DFT results

When cubic TaMo15 [Pm-3m] is calculated with WC, the DOS near E_F (about ±0.4 eV) is 0.613 states/eV per atom. We ran PET-OMat-S (machine-learned potential) on rhombohedral InAl4N2As3 [R3m] (remark: without LO-TO splitting) and found that its highest Γ-point phonon frequency is 672 1/cm. When monoclinic Ag4AlGa3Se8 [C2] is calculated with SevenNet-l3i5 (machine-learned potential), the incompressibility is 50 GPa. We ran rVV10 on tetragonal XeF4 (xenon tetrafluoride) [I4/m] (remark: without LO-TO splitting) and found that its highest Γ-point phonon frequency is 490 1/cm. We ran GGA-PBEsol on CsPbCl3 [Pm-3m] (on the lattice of CsPbBr3) and found that its hole effective mass m_h* harmonically averaged over directions is 0.256 m0. We ran HSE on orthorhombic ZrGeSiN4 [Imma] (+1% equibiaxial strain in (001), other strain components zero) and found that its theoretical min. direct gap is 1.625 eV. We ran HSE on orthorhombic BaCu2GeS4 [I222] and found that its average volume per atom is 23 Å³/atom. When BaCu2GeS4 (P31) is measured, the volume is 21.65 Å³/atom (diffraction). We ran GGA-PBEsol on rhombohedral CdSn3S3Te [R3m] (keeping the CdZn3S3Te lattice) and found that its DOS near E_F (about ±0.2 eV) is 0.536 states/eV per atom. When orthorhombic TiGeO4 [Cmmm] is calculated with SevenNet-0 (machine-learned potential), the incompressibility is 190 GPa. We ran vdW-DF-C09 on LaBi2O4Cl [P4/mmm] (+1% biaxial strain in the (001) plane) and found that its hole effective mass m_h* harmonically averaged over directions is 1.066 m0. We ran PBEsol+DMFT on tetragonal ReRh5Ni2 [I4/mmm] and found that its highest long-lived on-site d-electron moment in the paramagnetic (PM) phase is 0.262 μ_B, its maximum short-time (τ = 0) d-shell moment is 1.299 μ_B and its m*/m_band is 1.542. We ran GGA-PBEsol on orthorhombic NiAu4Cu3 [Pmmm] and found that its incompressibility is 177 GPa. We ran r²SCAN on tetragonal Pt4Pd4Ga [I4/mmm] and found that its incompressibility is 221 GPa. We ran GGA-PBEsol on RuIr8 [I4/mmm] (+3% uniaxial strain along [100]) and found that its average volume per atom is 14 Å³/atom. We ran r²SCAN on tetragonal MnNi2Sb [P4/mmm] and found that its magnetization M is 0.0 μB/atom. In experiments on MnNi2Sb (Fm-3m), the saturation moment per atom is 0.825 μB. We ran GGA-PBEsol on IrN2 [P21/c] and found that its average volume per atom is 9 Å³/atom.